DFT results

## wurtzite InP (space group P63mc), (11-20) surface, 8.4 Å film
WC results
E_vac − E_VBM: 5.4 eV
expt.: InP (F-43m): ionisation energy = 5.7 eV (photoemission threshold)

## CsCl-type CsI(110), 9.6 Å film
PBE0@PBE results
E_vac − E_VBM: 6.0 eV
expt.: CsI (Pm-3m): ionisation energy = 6.4 eV (photoemission threshold)

## MoSSe (space group #62), 2D form, 3 layers
rVV10 results
E_vac − E_VBM: 5.3 eV

## MgCdI4 (space group #12), 2D form, 2 layers
PBE0@PBE results
E_vac − E_VBM: 7.3 eV

## alpha-CdSO4 (space group Pmn21), (100) surface, 9.9 Å film
HSE06@PBE results
E_vac − E_VBM: 9.0 eV

## YSc2N3(001) (space group #63), 4.7 Å film
r2SCAN+D3(BJ)-ATM results
E_vac − E_VBM: 3.2 eV

## Ga3As2P(100) (space group #119), 6.0 Å film
GGA-PBEsol results
E_vac − E_VBM: 5.2 eV

## BTaO4 (space group I41/amd), (110) surface, 13.2 Å film
GGA-PBEsol results
E_vac − E_VBM: 8.0 eV

## Mg3H2Cl4 (space group I4/mmm), (100) surface, 7.3 Å film
HSE06@PBE results
E_vac − E_VBM: 8.3 eV

## 1T-HfSe2 (space group #164), 2D form, 3 layers
DFT-LDA results
E_vac − E_VBM: 5.5 eV

## HfTiAs2Br2 (space group #6), 2D form, 1 layer
HSEsol results
remark: doubtful
E_vac − E_VBM: 5.4 eV

## HfO2(100) (space group #29), 10.5 Å film
HSE03 results
E_vac − E_VBM: 8.0 eV

## SnGeN2(010) (space group #46), 3.9 Å film
RPBE results
E_vac − E_VBM: 4.7 eV

## zircon-type YVO4(110), 10.1 Å film
LDA+U results
E_vac − E_VBM: 7.6 eV

## 4H-GaSe, 2D form, 2 layers
PBE+D3(BJ) results
E_vac − E_VBM: 5.5 eV
expt.: GaSe (P-6m2): ionisation energy = 5.4 eV (ultraviolet photoemission in ultrahigh vacuum)

## 3R-WS2, 2D form, 1 layer
LDA+SOC results
E_vac − E_VBM: 5.8 eV
expt.: WS2 (R3m): ionisation energy = 5.74 eV (film, 1 layer)

## matlockite-type SrFBr(100), 10.5 Å film
GGA-PBE results
E_vac − E_VBM: 5.9 eV

## Ga3AlN4(010) (space group #8), 6.3 Å film
DFT-LDA results
E_vac − E_VBM: 6.2 eV

## Mg2AsI(11-20) (space group #160), 6.6 Å film
GGA-PBEsol results
E_vac − E_VBM: 4.9 eV

## Pb5S4Se(110) (space group #139), 5.9 Å film
r²SCAN results
E_vac − E_VBM: 4.3 eV

## Ga2SeS, 2D form
PBEsol+D3(BJ) results
remark: doubtful
E_vac − E_VBM: 6.0 eV

## GaS, 2D form
DFT-LDA results
E_vac − E_VBM: 6.4 eV

## Janus PtSSe (space group #156), 2D form, 1 layer
PBE+D3(BJ) results
remark: doubtful
E_vac − E_VBM: 6.3 eV

## Cu2O(111) (space group #224), 4.9 Å film
GGA-PBE results
E_vac − E_VBM: 5.3 eV
expt.: ionisation energy = 5.54 eV (cuprite, simple cubic, (111) face, 300 K, photoemission with 6 eV laser light)

## Cd2AsBr(11-20) (space group #156), 6.7 Å film
PBE+D3(BJ) results
E_vac − E_VBM: 5.2 eV

## SnGeSe2 (space group #11), 2D form, 1 layer
HSE06@PBE results
E_vac − E_VBM: 5.0 eV

## Te5Se(100) (space group #5), 17.5 Å film
GGA-PBE results
E_vac − E_VBM: 5.0 eV

## 6H-ZnS(10-10) (space group #186), 11.1 Å film
GGA-PBE results
E_vac − E_VBM: 5.1 eV
expt.: ZnS (phase not stated): ionisation energy = 7.5 eV (photothreshold)

## Cd2SnO4(010) (space group #55), 10.0 Å film
DFT-LDA results
E_vac − E_VBM: 6.2 eV

## rock-salt RbH (space group Fm-3m), (110) surface, 12.6 Å film
optB86b-vdW results
E_vac − E_VBM: 3.3 eV

## CuGaS2(100) (space group #31), 5.7 Å film
PW91 results
E_vac − E_VBM: 5.4 eV

## LiInTe2(11-20) (space group #156), 6.9 Å film
GGA-PBE results
E_vac − E_VBM: 5.4 eV